Cd5S2Te3 [Imm2] / PET-MAD-S 1.6 (machine-learned potential) / bulk modulus 44 GPa
AlPSe3 [C2/m] / MACE-MPA-0+D3(BJ) (machine-learned potential) / bulk modulus 19 GPa
Au3Rh [Pm-3m] / HSE06 hybrid DFT / bulk modulus 172 GPa
Bi5In2Ga3 [I-4m2] / GGA-PBEsol / bulk modulus 39 GPa
Li2TeI3Br3 [Cm] / optB88-vdW / bulk modulus 14 GPa
Cs3RbBr8 [Cm] / PET-OMat-S+D3(BJ) (machine-learned potential) / bulk modulus 10 GPa
SnZnLi2Se2Te2 [C2] / PET-OMat-S (machine-learned potential) / bulk modulus 30 GPa
MgCdPbSiPAs3 [P1] / SevenNet-0 (machine-learned potential) / bulk modulus 46 GPa
Sc2ZnGeN4 [I-4] / MACE-MPA-0 (machine-learned potential) / bulk modulus 126 GPa
RuHfI6 [P-31m] / rVV10 / bulk modulus 17 GPa
ZrTaCN [P63mc] / GGA-PBEsol / bulk modulus 285 GPa
CaAuO2 [C2/m] / PET-OMAD-S (machine-learned potential) / bulk modulus 102 GPa
MgTa2O6 (magnesium ditantalate) [C2/m] / HSE06 hybrid DFT / bulk modulus 122 GPa; vs experiment: MgTa2O6 (P42/mnm): bulk modulus = 205.8 GPa (powder, high-pressure synchrotron X-ray diffraction)
VTa3C4 [Pm-3m] / PET-MAD-S 1.6 (machine-learned potential) / bulk modulus 254 GPa
CaLaRu2Sn2 [P4mm] / GGA-PBEsol / bulk modulus 71 GPa
Ti4S2Se5Te [P3m1] / rVV10 / bulk modulus 37 GPa
Sr2BaS3 [P-3m1] / r2SCAN meta-GGA / bulk modulus 49 GPa
La2NiGe3 [Pmm2] / GGA-PBEsol / bulk modulus 87 GPa
PtNbGe [P21/m] / GGA-PBEsol / bulk modulus 195 GPa
NiTiGe [P-62m] / MACE-MPA-0 (machine-learned potential) / bulk modulus 159 GPa
Ga4AgZnRh6 [I4/mmm] / GGA-PBEsol / bulk modulus 202 GPa
Mg3BeS4 [P-43m] / GGA-PBEsol / bulk modulus 66 GPa
Li2LaBiSe4 [P2/m] / GGA-PBEsol / bulk modulus 41 GPa
Al7P3As3Sb [R3m] / PET-MAD-S 1.6 (machine-learned potential) / bulk modulus 69 GPa
Ba2CoAgC [P4/mmm] / GGA-PBEsol / bulk modulus 56 GPa
TlCs4ICl4 [I4/m] / GGA-PBEsol / bulk modulus 14 GPa
ZnLa2SiO6 [R-3] / MACE-MPA-0 (machine-learned potential) / bulk modulus 166 GPa
AgPdSn [Imm2] / PET-OMat-S (machine-learned potential) / bulk modulus 92 GPa
Ba2SH2 [I4/mmm] / N12 / bulk modulus 39 GPa
Co2AlGe2 [P-3m1] / HSE06 hybrid DFT / bulk modulus 156 GPa
In3Ca3S3I2Cl [Cm] / rVV10 / bulk modulus 23 GPa
Sn2PdAg5Mg4 [Cm] / GGA-PBEsol / bulk modulus 82 GPa